First-principles data

PBEsol predicts that TaNbAsP (space group Imm2) has an average volume per atom of 16.3 A^3/atom. r2SCAN gives thallium lead iodide (space group Cmcm) an average volume per atom of 42.2 A^3/atom. As measured, it has a volume of 40.81 Å³/atom (diffraction). PBEsol predicts that Pt2Li3AgH4 (space group C2) has an average volume per atom of 10.1 A^3/atom. PBE gives pyrochlore indium disilicate an average volume per atom of 9.9 A^3/atom. In the lab, In2Si2O7 (C2/m) shows a volume of 11.89 Å³/atom (300 K, diffraction). r2SCAN predicts that InGa2Al3AsP5 (space group Cm) has an average volume per atom of 21.7 A^3/atom. PBEsol gives A15 Nb3Pb (space group Pm-3n) an average volume per atom of 18.6 A^3/atom. Measurements on Nb3Pb (Pm-3n) find a volume of 18.96 Å³/atom (diffraction). PET-OMat-S (machine-learned potential) predicts that PdAu4 (space group C2/m) has an average volume per atom of 17.4 A^3/atom. PET-OMat-S+D3(BJ) (machine-learned potential) predicts that ZnCdS2 (space group P-4m2) has an average volume per atom of 22.2 A^3/atom.